Q: What does PBEsol+D3 give for orthorhombic KCd₂F₅ (Immm, #71) (remark: doubtful: it includes the strain energy of another functional's geometry)?
A: The energy of formation is -2.49 eV per atom.

Q: What does PBEsol give for tetragonal Sr₄In₅La (P4/mmm, #123)?
A: The energy of formation is -0.47 eV per atom.

Q: What does WC give for monoclinic Cu₂ZnGa₂S₅ (Cm, #8) (remark: doubtful: it includes the strain energy of another functional's geometry)?
A: The energy of formation is -0.62 eV per atom.

Task: estimate the HSE06 result for rhombohedral NaUS₄ (R-3m, #166).
Answer: energy of formation -0.95 eV per atom

Q: What does mBEEF give for cubic CaH₂ (Fm-3m, #225)?
A: The energy of formation is -0.62 eV per atom.
In the lab, CaH2 (Pnma) shows a formation enthalpy of -181 kJ/mol.

Task: estimate the PBEsol result for rhombohedral RbRhS₂ (R-3m, #166).
Answer: energy of formation -0.80 eV per atom

Task: estimate the MACE-MPA-0 (machine-learned potential) result for trigonal ZrMo₂CrN₄ (P3m1, #156).
Answer: energy of formation -0.55 eV per atom

Q: What does rVV10 give for triclinic C₁₈H₁₂N₂Se₂ (P-1, #2)?
A: The energy of formation is -0.02 eV per atom.

Q: What does PET-OMat-S (machine-learned potential) give for trigonal Fe₂Sn (P-3m1, #164)?
A: The energy of formation is 0.16 eV per atom.

Task: estimate the optB88-vdW result for W2Ta3Ni (P4/mmm) (remark: doubtful: it includes the strain energy of another functional's geometry).
Answer: energy of formation 0.07 eV per atom

Q: What does PET-OMAD-S (machine-learned potential) give for orthorhombic CdHg₃S₂TeSe (Imm2, #44) (Imm2 atomic arrangement with 50% mixed pairs)?
A: The energy of formation is -0.25 eV per atom.

Task: estimate the vdW-DF-C09 result for cubic SnNi₃S₄ (P-43m, #215).
Answer: energy of formation -0.19 eV per atom

Task: estimate the SG4 result for LiNbRuSi (F-43m).
Answer: energy of formation -0.56 eV per atom

Task: estimate the HSE06 result for NbWMoTe6 (P3m1) (remark: doubtful: it includes the strain energy of another functional's geometry).
Answer: energy of formation -0.32 eV per atom

Q: What does HSE06 give for CaGa2Po4 (I422) (remark: doubtful: it includes the strain energy of another functional's geometry)?
A: The energy of formation is -0.60 eV per atom.

Q: What does PBEsol give for monoclinic Fe₂PdCo₆ (C2/m, #12)?
A: The energy of formation is 0.05 eV per atom.

Task: estimate the LDA result for orthorhombic VW₃ (Immm, #71) (remark: doubtful: it includes the strain energy of another functional's geometry).
Answer: energy of formation -0.06 eV per atom

Q: What does vdW-DF give for triclinic Ca₈Sn₃GeP₈ (P1, #1) (remark: doubtful: it includes the strain energy of another functional's geometry)?
A: The energy of formation is -0.90 eV per atom.

Task: estimate the HSE06 result for Cs4BeAsP (R3m).
Answer: energy of formation -0.43 eV per atom

Task: estimate the r2SCAN result for monoclinic Pb₂GeSe₄ (P2₁/m, #11).
Answer: energy of formation -0.49 eV per atom

Task: estimate the RPA@r2SCAN result for orthorhombic B₄NP₂As (Pmm2, #25).
Answer: energy of formation -0.21 eV per atom

Q: What does r2SCAN+rVV10 give for orthorhombic MnCo₂B₄ (Immm, #71)?
A: The energy of formation is -0.30 eV per atom.

Q: What does PET-OMat-S (machine-learned potential) give for orthorhombic Ru₅Ge (Cmmm, #65)?
A: The energy of formation is 0.08 eV per atom.

Task: estimate the LAK result for cubic LiMgPtAs (F-43m, #216).
Answer: energy of formation -0.58 eV per atom